Benchmark for high carnegieite (NaAlSiO4)

Volume: calculated: DFT-r2SCAN 14.1 Å³/atom; r²SCAN+rVV10 13.97 Å³/atom | measured: 14.30 Å³/atom (diffraction)